Within r2SCAN+SOC, CaLuZn (I4mm, #107) is found to have a density of states within about 0.2 eV of the Fermi level of 0.706 states/eV per atom and a mean Fermi velocity of 3.750 10⁵ m/s.

Within r2SCAN, Mg2TiGa (P4/mmm) is found to have a density of states within about 0.2 eV of the Fermi level of 0.546 states/eV per atom, a mean Fermi velocity of 3.771 10⁵ m/s, a Drude plasma energy (mean over directions) of 3.830 eV, a Drude plasma energy (in the basal plane) of 3.987 eV, a Drude plasma energy (along c) of 3.495 eV and a resistivity times mean free path, ρλ (mean over directions) of 16.21 10⁻¹⁶ Ω m².

Within WC, GeSiC (Imm2) (-3% uniaxial strain along [100]) is found to have a density of states within about 0.2 eV of the Fermi level of 0.199 states/eV per atom.

Within HSE12, CV2 (P-3m1, #164) is found to have a density of states within about 0.2 eV of the Fermi level of 0.294 states/eV per atom.

AgLaSn (P4/nmm, #129) was studied in r2SCAN, where its density of states within about 0.2 eV of the Fermi level equals 0.287 states/eV per atom, its Drude plasma energy (mean over directions) equals 2.156 eV, its Drude plasma energy (in the basal plane) equals 2.436 eV, its Drude plasma energy (along c) equals 1.439 eV, its resistivity times mean free path, ρλ (mean over directions) equals 48.30 10⁻¹⁶ Ω m² and its resistivity times mean free path, ρλ (in the basal plane) equals 41.54 10⁻¹⁶ Ω m².

Within rSCAN, HfW (P4/nmm, #129) is found to have a density of states within about 0.2 eV of the Fermi level of 1.184 states/eV per atom and a mean Fermi velocity of 3.362 10⁵ m/s.

Zr4Ag (I4/mmm, #139) was studied in r2SCAN, where its density of states within about 0.2 eV of the Fermi level equals 0.889 states/eV per atom, its Drude plasma energy (mean over directions) equals 3.293 eV, its Drude plasma energy (in the basal plane) equals 3.470 eV, its Drude plasma energy (along c) equals 2.908 eV, its resistivity times mean free path, ρλ (mean over directions) equals 17.83 10⁻¹⁶ Ω m² and its resistivity times mean free path, ρλ (in the basal plane) equals 15.76 10⁻¹⁶ Ω m².

fluorite-type LaH2 ((110) biaxial strain, ε∥ = +3%, ε⊥ = 0) was studied in PBEsol, where its density of states within about 0.2 eV of the Fermi level equals 0.338 states/eV per atom, its mean Fermi velocity equals 4.848 10⁵ m/s, its Drude plasma energy (mean over directions) equals 3.766 eV, its resistivity times mean free path, ρλ (mean over directions) equals 17.56 10⁻¹⁶ Ω m², its energy relative to the unstrained cell equals 12.57 meV/atom and its mean in-plane stress, positive in tension equals 4.322 GPa. In experiments on LaH2 (Fm-3m), the plasma energy is 3.88 eV (film, ellipsometry).

Within HSE06, In5N3Sb2 (R-3m, #166) is found to have a density of states within about 0.2 eV of the Fermi level of 0.246 states/eV per atom.

WPtAu (I4mm) was studied in PBEsol, where its density of states within about 0.2 eV of the Fermi level equals 0.518 states/eV per atom, its mean Fermi velocity equals 5.745 10⁵ m/s, its shear modulus (Hill average) equals 94.79 GPa, its Young's modulus (Hill average) equals 252.5 GPa, its elastic constant C11 equals 434.2 GPa and its elastic constant C12 equals 132.7 GPa.

ScNb2Mn3 (P4/mmm, #123) (under an applied pressure of 8 GPa) was studied in PBEsol, where its density of states within about 0.2 eV of the Fermi level equals 0.933 states/eV per atom, its spin polarisation near the Fermi level equals -31.92 % and its largest spin moment on one atom equals 0.460 μB.

Pt2IrZn (Cmmm, #65) was studied in HSE06, where its density of states within about 0.2 eV of the Fermi level equals 0.523 states/eV per atom, its mean Fermi velocity equals 6.736 10⁵ m/s, its shear modulus (Hill average) equals 117.8 GPa, its Young's modulus (Hill average) equals 307.4 GPa, its Poisson's ratio (Hill average) equals 0.304 and its longitudinal speed of sound in a polycrystal equals 4.740 km/s.

NiAu2AgIn (P3m1, #156) was studied in r2SCAN, where its density of states within about 0.2 eV of the Fermi level equals 0.475 states/eV per atom.

WNb5 (Cmmm, #65) was studied in PBEsol, where its density of states within about 0.2 eV of the Fermi level equals 1.189 states/eV per atom.

Within HSE06, Hf2ScN (P63/mmc, #194) is found to have a density of states within about 0.2 eV of the Fermi level of 0.494 states/eV per atom.

Within PBEsol, CdZnPb2Bi4 (I-4, #82) is found to have a density of states within about 0.2 eV of the Fermi level of 0.222 states/eV per atom, a shear modulus (Hill average) of 10.48 GPa, a Young's modulus (Hill average) of 28.65 GPa, an elastic constant C11 of 43.75 GPa, an elastic constant C12 of 31.58 GPa and an elastic constant C13 of 31.51 GPa.

Mg2ScIn (P4/mmm) was studied in r2SCAN+SOC, where its density of states within about 0.2 eV of the Fermi level equals 0.530 states/eV per atom and its mean Fermi velocity equals 5.855 10⁵ m/s.

Hf2ZrN (Cmmm, #65) was studied in HISS, where its density of states within about 0.2 eV of the Fermi level equals 0.317 states/eV per atom and its mean Fermi velocity equals 5.165 10⁵ m/s.

Within HSE12s, Sn2Ge3C (Cm) is found to have a density of states within about 0.2 eV of the Fermi level of 0.020 states/eV per atom.

Within r2SCAN+SOC, W2VMoC4 (R3m, #160) is found to have a density of states within about 0.2 eV of the Fermi level of 0.550 states/eV per atom.

TaPd2Al (P4/mmm, #123) ((001)-plane biaxial strain: +2%) was studied in r2SCAN, where its density of states within about 0.2 eV of the Fermi level equals 0.590 states/eV per atom, its mean Fermi velocity equals 5.475 10⁵ m/s, its energy relative to the unstrained cell equals 7.096 meV/atom and its mean in-plane stress, positive in tension equals 3.544 GPa.

Ba2Au3Si (Pmm2, #25) was studied in PBEsol, where its density of states within about 0.2 eV of the Fermi level equals 0.590 states/eV per atom, its shear modulus (Hill average) equals 19.76 GPa, its Young's modulus (Hill average) equals 53.02 GPa, its Drude plasma energy (mean over directions) equals 3.285 eV, its resistivity times mean free path, ρλ (mean over directions) equals 21.33 10⁻¹⁶ Ω m² and its Poisson's ratio (Hill average) equals 0.342.

CaAl2La (Fm-3m) was studied in MN12-L, where its density of states within about 0.2 eV of the Fermi level equals 0.680 states/eV per atom and its mean Fermi velocity equals 4.715 10⁵ m/s.

SrPdPt2O6 (Cmmm, #65) ((100)-plane biaxial strain: +1.5%) was studied in AM05, where its density of states within about 0.2 eV of the Fermi level equals 0.234 states/eV per atom.

MgLaPd2 (R-3m, #166) was studied in PBEsol, where its density of states within about 0.2 eV of the Fermi level equals 0.476 states/eV per atom, its mean Fermi velocity equals 5.073 10⁵ m/s, its shear modulus (Hill average) equals 29.94 GPa, its Young's modulus (Hill average) equals 79.42 GPa, its elastic constant C11 equals 121.0 GPa and its elastic constant C12 equals 56.17 GPa.

WNbC2 (Pmm2, #25) was studied in r2SCAN-L, where its density of states within about 0.2 eV of the Fermi level equals 0.646 states/eV per atom and its mean Fermi velocity equals 3.514 10⁵ m/s.

D03-ordered Fe3Al ((001)-plane biaxial strain: +2%) was studied in HSE06, where its density of states within about 0.2 eV of the Fermi level equals 0.422 states/eV per atom, its spin polarisation near the Fermi level equals -41.98 %, its largest spin moment on one atom equals 2.975 μB, its energy relative to the unstrained cell equals -11.52 meV/atom and its mean in-plane stress, positive in tension equals -1.213 GPa. In experiments on unstrained Fe3Al (D03, Fm-3m), the ordered moment is 1.46 μB (for Fe, Fe1 site).

Within WC, AuAg2Sn (P3m1, #156) is found to have a density of states within about 0.2 eV of the Fermi level of 0.304 states/eV per atom and a mean Fermi velocity of 11.03 10⁵ m/s.

Zn2SbTe (Amm2, #38) (lattice parameters set to Cu2SbTe values) was studied in r2SCAN, where its density of states within about 0.2 eV of the Fermi level equals 0.378 states/eV per atom, its mean Fermi velocity equals 7.167 10⁵ m/s, its Drude plasma energy (mean over directions) equals 5.577 eV and its resistivity times mean free path, ρλ (mean over directions) equals 15.03 10⁻¹⁶ Ω m².

V2Mo (P-3m1, #164) was studied in PBEsol, where its density of states within about 0.2 eV of the Fermi level equals 1.148 states/eV per atom, its mean Fermi velocity equals 3.422 10⁵ m/s, its shear modulus (Hill average) equals 64.58 GPa, its Young's modulus (Hill average) equals 176.8 GPa, its elastic constant C11 equals 306.9 GPa and its elastic constant C12 equals 180.0 GPa.

Within optB88-vdW, Mg6InSn (P4/mmm, #123) is found to have a density of states within about 0.2 eV of the Fermi level of 0.435 states/eV per atom.

Pd3Au (I4/mmm, #139) (under an applied pressure of 8 GPa) was studied in optB88-vdW, where its density of states within about 0.2 eV of the Fermi level equals 1.576 states/eV per atom and its mean Fermi velocity equals 2.446 10⁵ m/s.